DFT results

Experiment gives unstrained WP (Pnma) a band gap of 0 eV (a metal, no gap). With LDA, we obtain for orthorhombic tungsten monophosphide (+2% uniaxial strain along [100], other dimensions held) a calculated band gap of 0.00 eV.
With r2SCAN, we obtain for Zr3Ga (space group Pm-3n) (remark: without LO-TO splitting) a highest zone-center phonon of 251 cm⁻¹.
With r2SCAN, we obtain for RuAg4 (space group R-3m) (on the lattice of RuPt4) (remark: doubtful) a largest spin moment on one atom of 1.252 μB.
With r2SCAN, we obtain for CuAl2-type Ta2Ni (space group I4/mcm) (+3% biaxial strain in the (001) plane) a density of states within about 0.2 eV of the Fermi level of 0.865 states/eV per atom, an energy relative to the unstrained cell of 36.83 meV/atom and a mean in-plane stress, positive in tension of 12.01 GPa.
With LDA, we obtain for MgTiCu2 (space group P4/mmm) a magnetic moment of 0.00 μB per atom.
Calculations on CsK2TlCl4 (space group P2/m) with LDA yield a formation energy of -1.85 eV per atom.
Calculations on cesium lead tribromide (space group Cmcm) (+1.2% biaxial strain in the (010) plane) with HISS+SOC yield a calculated band gap of 2.92 eV.
Calculations on La2Rh4NiPdB2 (space group I4/mmm) (-1.5% uniaxial strain along [001]) with PBEsol yield a volume of 14.8 Å³ per atom.
With SOGGA, we obtain for Na2CdSe2 (space group P3m1) a volume of 24.3 Å³ per atom.
With PBEsol, we obtain for SnGeSi (space group P3m1) (+1% biaxial strain in the (0001) plane) (remark: without LO-TO splitting) a highest zone-center phonon of 444 cm⁻¹.
With PBEsol, we obtain for W2CGe (space group R3m) a volume of 13.1 Å³ per atom.
Calculations on Nb2VAu9 (space group P-3m1) with r2SCAN (remark: without LO-TO splitting) yield a highest zone-center phonon of 174 cm⁻¹.
With optB86b-vdW, we obtain for ZnAl4P4S (space group R3m) a hole mass (harmonic mean over directions) of 0.450 m_e.
Calculations on Cs2Na2OIBr (space group I4mm) with r2SCAN yield a static dielectric constant of 8.0.
With PET-MAD-S 1.6 (machine-learned potential), we obtain for Ga2GeSe (space group I-42d) a shear modulus (Hill average) of 30.63 GPa, a Young's modulus (Hill average) of 78.67 GPa, an elastic constant C11 of 86.81 GPa, an elastic constant C12 of 48.97 GPa, an elastic constant C13 of 45.22 GPa and an elastic constant C33 of 94.10 GPa.
With PBEsol, we obtain for Ag2SbAlS4 (space group I-4) a formation energy of -0.38 eV per atom.
With PET-OMAD-S (machine-learned potential), we obtain for MgSnSe2 (space group P-3m1) a volume of 23.7 Å³ per atom.
Calculations on Rh2PdZn3 (space group P4/mmm) with BEEF-vdW yield a volume of 14.3 Å³ per atom.
Calculations on MoRh2Zn (space group P4/mmm) with vdW-DF-cx yield a density of states within about 0.2 eV of the Fermi level of 0.616 states/eV per atom and a mean Fermi velocity of 5.337 10⁵ m/s.
Calculations on Cs2SeN2 (space group R-3m) with PBEsol yield an electron effective mass of 0.99 electron masses.
With HSE06, we obtain for LaMnSbO6 (space group P312) (-1% biaxial strain in the (10-10) plane) (remark: without LO-TO splitting) a highest zone-center phonon of 716 cm⁻¹.
With PBEsol, we obtain for Li2TlRhO4 (space group P2/m) a hole mass (harmonic mean over directions) of 0.992 m_e, a shear modulus (Hill average) of 35.05 GPa, a Young's modulus (Hill average) of 93.50 GPa, a Poisson's ratio (Hill average) of 0.334 and a longitudinal speed of sound in a polycrystal of 4.337 km/s.
With r2SCAN, we obtain for MgHg4STe4 (space group I-4m2) (-1.5% biaxial strain in the (001) plane) an energy relative to the unstrained cell of 1.843 meV/atom and a mean in-plane stress, positive in tension of -0.602 GPa.
Calculations on Sr2PtZnN (space group P4/mmm) with r2SCAN yield a volume of 22.6 Å³ per atom.